Calculations on scheelite hafnium germanate with r2SCAN, corrected for spin-orbit coupling yield a ΔH_f of -2.82 eV/atom.

Calculations on MgCu2-type CePt2 with MACE-MPA-0 (a learned potential that was trained on PBE), at its own relaxed structure and not DFT's yield a ΔH_f of -1.01 eV/atom.

With revTPSS, we obtain for Fe2As (diiron arsenide) (P4/nmm, tetragonal) a ΔH_f of -0.08 eV/atom.

Calculations on olivine lithium magnesium orthophosphate with PBE+D3 yield a ΔH_f of -2.62 eV/atom.

With HSE06, corrected for spin-orbit coupling, we obtain for monazite-type lead(II) chromate a ΔH_f of -1.37 eV/atom. In experiments on PbCrO4 (P21/c), the formation enthalpy is -930.9 kJ/mol (298.15 K).

Calculations on PdPb2 (I4/mcm, tetragonal) with PBE+D3 yield a ΔH_f of -0.20 eV/atom.

Calculations on Ti2Ga (P6_3/mmc, hexagonal) with optB88-vdW yield a ΔH_f of -0.40 eV/atom. In the lab, it shows a formation enthalpy of -117 kJ/mol (give or take 0.015, by high-temperature direct synthesis calorimetry).

With PBE, we obtain for KB6 (potassium hexaboride) (Pm-3m, cubic) a ΔH_f of -0.03 eV/atom.

With vdW-DF-cx, we obtain for ZnAl2O4 spinel (Fd-3m) a ΔH_f of -2.76 eV/atom. In the lab, it shows a formation enthalpy of -2071.1 kJ/mol (cubic, 298 K).

With rVV10, we obtain for AuCl3 (auric chloride) (P2_1/c, monoclinic) a ΔH_f of -0.43 eV/atom. Experiment gives AuCl3 (P21/c) a formation enthalpy of -118 kJ/mol (298 K).

Calculations on Mo2BC (molybdenum boron carbide) (Cmcm, orthorhombic) with vdW-DF2 yield a ΔH_f of -0.09 eV/atom.

With LDA, we obtain for orthorhombic zinc monoantimonide (Pbca, orthorhombic) a ΔH_f of 0.01 eV/atom. When it is measured, the formation enthalpy is -15.8 kJ/mol (298 K, drop solution calorimetry in liquid tin).

With r2SCAN+rVV10, we obtain for Pd2HfIn (Fm-3m, cubic) a ΔH_f of -0.75 eV/atom.

With BLYP, we obtain for MgTe2O5 (Pbcn) a ΔH_f of -1.51 eV/atom.

With r2SCAN, we obtain for α-cobaltous iodide a ΔH_f of -0.26 eV/atom. When it is measured, the formation enthalpy is -21 kcal/mol, or -0.304 eV/atom (CdI2 type, 298 K).

With rVV10, we obtain for ScAu2 (I4/mmm, tetragonal) a ΔH_f of -0.82 eV/atom. As measured, it has a formation enthalpy of -250.2 kJ/mol, or -0.8644 eV/atom (high-temperature direct synthesis calorimetry).